Calculated properties

formula; space group; functional; remark; formation enthalpy [eV/atom]; expt.
ScP; #194; DFT-PBE; doubtful: it includes the strain energy of another functional's geometry; -1.5; ScP (Fm-3m): formation enthalpy = -1.78 eV/atom (298 K, Knudsen effusion at 1767-2209 K)
AlB4Sb5; #160; DFT-PBEsol; -; 0.4; -
SnHgSeTe; #160; DFT (LDA); -; -0.2; -
Zr2CN; #6; SCAN; doubtful: it includes the strain energy of another functional's geometry; -1.4; -
IrPb; #191; DFT (LDA); doubtful: it includes the strain energy of another functional's geometry; 0.3; -
GeBi2S2Te2; #44; SevenNet-l3i5 (machine-learned potential); -; -0.2; -
MgSiP2; R-3m; DFT-PBE; -; -0.2; -
V2Mo11Co13; #166; DFT-PBE; -; 0.0; -
Ca2CuO3; #71; PW91; doubtful: it includes the strain energy of another functional's geometry; -2.2; -
WGa4; #71; DFT-PBEsol; -; 0.2; -
WMo3Te8; Pm; PBE+D3(BJ); -; -0.2; -
Cr4V2Si5; Ibam; DFT-PBE; -; -0.4; -